DFT results

tetragonal KNaLaTaO5 (P4/nmm)
functional: r2SCAN
volume: 15.5 Å³/atom

B1 rubidium chloride
functional: r2SCAN+rVV10
volume: 35.1 Å³/atom
experiment: volume 35.60 Å³/atom (diffraction)

cubic Cu6GaAl (Fm-3m)
functional: r2SCAN
volume: 12.1 Å³/atom

rhombohedral SrYAsS (R3m)
functional: r2SCAN
volume: 26.3 Å³/atom

hR24-tungsten triboride (R-3m)
functional: r2SCAN
volume: 9.1 Å³/atom

orthorhombic Ba2AuO2Br (Immm)
functional: r2SCAN+rVV10
volume: 23.7 Å³/atom

Ba3Te2O9 (P63/mmc)
functional: r2SCAN
volume: 16.3 Å³/atom
experiment: volume 15.19 Å³/atom (diffraction)

Ti2Hg2O (P-3m1)
functional: r2SCAN
volume: 15.8 Å³/atom

tetragonal TlAlSe2 (I4/mcm)
functional: HSE06+D3
volume: 24.7 Å³/atom

trigonal InGaTeO6 (P312)
functional: r2SCAN+rVV10
volume: 11.3 Å³/atom

Zr2Rh2Pb (P4/mbm)
functional: r2SCAN
volume: 19.1 Å³/atom

ZrRhP (Pnma)
functional: r2SCAN
volume: 15.3 Å³/atom